compound, space group, case, theory, atomic volume [Å^3/atom], lab value
rhombohedral cobalt sulfide CoS, R3m, -, r2SCAN meta-GGA, 13.2, CoS (P63/mmc): volume 12.66 Å³/atom (diffraction)
cubic intermetallic VOsIrZn, F-43m, -, r2SCAN meta-GGA, 13.5, -
tetragonal zirconium niobium telluride Zr2NbTe2, I4/mmm, without spin polarization, r2SCAN+rVV10, 24.6, -
MgB, R-3m, -, r2SCAN meta-GGA, 12.6, -
hexagonal intermetallic Hf3MnBe5, P-62m, -, r2SCAN meta-GGA, 13.7, -
trigonal B32 F3 Mg8 Sc24, P3m1, -, r2SCAN meta-GGA, 13.1, -
tetragonal Cu1 N2 O6, P4_12_12, -, r2SCAN+U+rVV10, 11.6, Cu1 N2 O6 (Pmn21): volume 12.92 Å³/atom (diffraction)
tetragonal Al1 Ga4 La2 Lu1 O12, I4_1/acd, -, r2SCAN meta-GGA, 12.1, -
W3TeF16, P1, no spin, r2SCAN+rVV10, 15.8, -
K2PaCl6, P21/c, -, r2SCAN+rVV10, 30.5, -
delafossite CuGaO2, R-3m, -, r2SCAN+U+rVV10, 10.8, volume 11.32 Å³/atom (diffraction)
monoclinic silver beryllium gold oxide AgBe6Au11O24, Cm, -, r2SCAN+rVV10, 12.2, -
PtMo2O8, P2/c, -, HSE06 hybrid DFT, 13.2, -
monoclinic H2 O4 Sr2, C2/m, -, r2SCAN meta-GGA, 13.8, -
tetragonal Ge1 Si3 W2, P4/nmm, -, r2SCAN meta-GGA, 13.8, -
YNbO4, I41/amd, -, r2SCAN meta-GGA, 14.6, YNbO4 (C2/c): volume 12.36 Å³/atom (diffraction)
trigonal barium sulfide Ba2S, P-3m1, -, r2SCAN meta-GGA, 46.3, -
monoclinic hafnium titanium oxide HfTi2O6, C2/m, -, r2SCAN+rVV10, 12.7, -
GaHfSe3, P-3m1, -, r2SCANh, 26.2, -
tetragonal scandium bismuth oxide Sc4Bi2O, I4/mmm, -, r2SCAN+rVV10, 20.8, -
monoclinic F2 Ga1 H2 N1, Cc, -, r2SCAN meta-GGA, 8.9, -
MgGeO3, P-31c, -, r2SCAN meta-GGA, 9.8, "MgGeO3 (C2/c): volume 10.88 Å³/atom (293 K, diffraction)"
tetragonal intermetallic TiPt2Cd, P4/mmm, -, r2SCAN meta-GGA, 16.2, -
Ti36Si17BiN18, P-6m2, -, r2SCAN meta-GGA, 12.4, -